Calculated properties

Cd2TaN3 (space group #36); B3LYP; volume 16 Å³/atom
Cu3SnO5 (space group #1); HSE06+D3; volume 11 Å³/atom
Sc4Mo2C3O3 (space group P-3m1); r²SCAN; volume 11 Å³/atom
half-Heusler ThPtSn; r²SCAN; volume 26 Å³/atom
Bi2GeSe5 (space group #6); r2SCAN+rVV10; volume 29 Å³/atom
Ga (space group #63); r²SCAN; volume 18 Å³/atom [expt.: volume = 18.68 Å³/atom (257 K, diffraction)]
BaB8 (space group #123); r²SCAN; volume 11 Å³/atom
Cr2Si5O12 (space group #2); r2SCAN+U; volume 15 Å³/atom
La2SbO5 (space group #14), no spin; r2SCAN+rVV10; volume 16 Å³/atom
Ni3Pd5Ag (space group I4mm); r²SCAN; volume 14 Å³/atom
MnNiAs (space group Pnma); r²SCAN; volume 14 Å³/atom
WO2 (space group P21/m), no spin; r²SCAN; volume 12 Å³/atom [expt.: WO2 (P21/c): volume = 11.09 Å³/atom (diffraction)]